Calculated properties

* ordered SrZr0.5Ti0.5O3 (I4/m): PBEsol calculated direct gap E_g,dir 2.736 eV
* ordered AlP0.5Sb0.5 (11-20) surface (R3m), 18.5 Å thick film: r²SCAN+D3(BJ) calculated direct gap E_g,dir 1.144 eV
* epsilon-indium monoselenide (P-6m2): HSE06@PBE calculated direct gap E_g,dir 0.872 eV [lab value: band gap 1.31 eV (4 K, near-band-edge photoluminescence peak)]
* MoSSe (P-3m1), freestanding sheet, layer count 2: HSE03 calculated direct gap E_g,dir 2.021 eV
* MgCd2Cl6 (P-31m), sheet, 3 layers: HSE06@PBE calculated direct gap E_g,dir 5.296 eV
* SnSb2Te4 (R-3m), freestanding sheet, 1-layer: HSEsol calculated direct gap E_g,dir 0.986 eV
* ordered Ga0.5Al0.5BN2 (P3m1): PBE0@PBE calculated direct gap E_g,dir 5.785 eV
* ordered AlTe0.5Se0.5 (R3m), freestanding sheet, layer count 4: HSE06 calculated direct gap E_g,dir 2.199 eV
* Hg2CdSe3 (P3m1): HSE06 calculated direct gap E_g,dir 0.319 eV
* ordered Ga0.6Al0.4P (11-20) surface (R3m), 7.7 Å thick film: PBE+D3 calculated direct gap E_g,dir 1.607 eV
* ordered Zr0.5Ti0.5O2 (1 0 0) surface (I-4m2), 7.8 Å thick film: HSEsol calculated direct gap E_g,dir 4.721 eV [lab value: bulk Zr0.5Ti0.5O2 (alloy, Pbcn): band gap 3.65 eV (diffuse reflectance at room temperature)]
* TlBiS2 (R-3m), (11-20) surface, 4.1 Å film: PBEsol calculated direct gap E_g,dir 2.028 eV [lab value: bulk TlBiS2 (R-3m): band gap 0.4 eV]
* θ-alumina (1 0 0) surface (C2/m), 17.4 Å thick film: PBE calculated direct gap E_g,dir 4.437 eV [lab value: bulk Al2O3 (hR10, R-3c): band gap 8.7 eV (ceramic, >99% purity)]
* ordered AlP0.5As0.5 (11-20) surface (R3m), 5.9 Å thick film: HSE06@PBE calculated direct gap E_g,dir 1.054 eV
* 1T-tin diselenide: HSE06@PBE calculated direct gap E_g,dir 1.486 eV [lab value: smallest direct gap 1.62 eV (CdI2 type, single crystal, 300 K, forbidden direct transitions, optical absorption edge)]
* scheelite-type silver perrhenate (0 0 1) surface, 8.5 Å thick film: PBEsol calculated direct gap E_g,dir 1.822 eV
* t-hafnium oxide: PBE calculated direct gap E_g,dir 4.806 eV [lab value: HfO2 (monoclinic, P21/c): smallest direct gap 5.61 eV (powder, 300 K, diffuse reflectance)]
* tetragonal ZrOS (P4/nmm), (100) surface, 9.0 Å film: rSCAN calculated direct gap E_g,dir 1.922 eV
* ZnTe (F-43m), (110) surface, 10.9 Å film: HSE06@PBE calculated direct gap E_g,dir 2.397 eV [lab value: bulk ZnTe (F-43m): band gap 2.39 eV (2 K)]
* SnNaP (11-20) surface (P63mc), 7.7 Å thick film: r2SCAN calculated direct gap E_g,dir 1.312 eV
* 2H-aluminum phosphide (11-20) surface, 11.7 Å thick film: HSE06@PBE calculated direct gap E_g,dir 2.617 eV [lab value: bulk AlP (F-43m): smallest direct gap 3.62 eV (experimental value from Madelung's handbook)]
* LiNbO3-type lithium tantalate (11-20) surface, 7.8 Å thick film: revPBE calculated direct gap E_g,dir 3.099 eV [lab value: bulk LiTaO3 (R3c): smallest direct gap 4.9 eV (298 K)]
* ordered GaP0.5As0.5 (P3m1): PBEsol calculated direct gap E_g,dir 0.833 eV [lab value: GaP0.5As0.5 (alloy, F-43m): smallest direct gap 2.04 eV (polycrystal, 1e+17 carriers per cm³, 300 K, electroreflectance)]
* ordered In0.8Al0.2P0.6As0.4 (11-20) surface (R3m), 4.2 Å thick film: HSE03 calculated direct gap E_g,dir 2.454 eV